PET-OMat-S (machine-learned potential) gives Al4Nb3Ru8Ti in No. 166 a lowest optical phonon frequency at Γ (imaginary shown as negative) of 75.88 1/cm.
DFT-PBEsol predicts that O2Sn in No. 5 (-1% biaxial strain in the (001) plane) has a distance from O to its farthest first-shell neighbor of 1.969 Å and a (001) out-of-plane strain of 1.081 %.
GW (G0W0 from PBE) gives alpha-Li3N (+3% biaxial strain in the (10-10) plane, other dimensions held) a calculated E_g of 1.58 eV. When unstrained Li3N (P6/mmm) is measured, the band gap is 2.2 eV (300 K).
DFT-PBEsol gives Ba2PCl in R-3m (+1.6% uniaxial strain along [11-20], other dimensions held) (remark: doubtful) an ε_s of 17.4.
DFT-PBEsol gives S5Se2Zn7 in No. 119 (+1.12% shear strain between [001] and [100]) a mean distance to the closest neighbouring atom of 2.341 Å, a minimum first-shell coordination distance d_min of Se of 2.413 Å and a distance from Se to its farthest first-shell neighbor of 2.423 Å.
GFN1-xTB (tight binding) gives 1T-NbSe2 in No. 164 (-1% biaxial strain in the (0001) plane) a lowest optical phonon frequency at Γ (imaginary shown as negative) of 107.3 1/cm.
DFT-PBE predicts that Mo6TaTi in No. 123 (at 6 GPa) has a lattice parameter along the a axis of 4.456 Å, a c-axis length of 6.304 Å, a crystal density of 10.67 g cm⁻³, a mean distance to the closest neighbouring atom of 2.726 Å, a minimum first-shell coordination distance d_min of Ta of 2.737 Å and a distance from Ta to its farthest first-shell neighbor of 2.737 Å.
DFT-PBE predicts that AgIn2S4 in No. 139 has a volume per atom of 23.5 Å³/atom.
DFT-PBE gives AlCu2O4Sc in No. 164 a calculated E_g of 1.77 eV.
DFT-PBE gives Ca2O6PbSn in No. 25 a crystal density of 5.295 g cm⁻³, a mean distance to the closest neighbouring atom of 2.112 Å, a lattice parameter along the a axis of 3.871 Å, a lattice parameter b of 7.763 Å, a c-axis length of 5.239 Å and an avg. NN distance at the Pb site (5 neighbors) of 2.144 Å.
HSE06@PBE gives MgO4Sn3 in No. 99 (at 1 GPa) a calculated E_g of 1.44 eV.
DFT-PBE predicts that ZrNb5CN5 in P3m1 has an electronic density of states near the Fermi level (within about 0.4 eV) of 0.289 states/eV per atom.
PET-OMat-S (machine-learned potential) gives MgMnSeTe in No. 6 (+2% uniaxial strain along [001]) a total energy per atom referenced to zero strain of 2.080 meV per atom and a σ_uniaxial (tensile > 0) of 1.469 GPa.
PBE+D3(BJ) predicts that BiSbS2I2 in Pmn21 has a ΔE_f of -0.60 eV per atom.
HSE06@PBE gives AlGa2N3 in No. 156 (-0.8% biaxial strain in the (10-10) plane) a calculated E_g of 3.76 eV. In experiments on AlGa2N3 (alloy, P63mc), the band gap is 4.09 eV (film, photoluminescence peak).
PBE0@PBE predicts that an isolated sheet of Hf3Se8Zr (+2.25% biaxial strain in its plane) has an E_vac − E_CBM of 4.25 eV.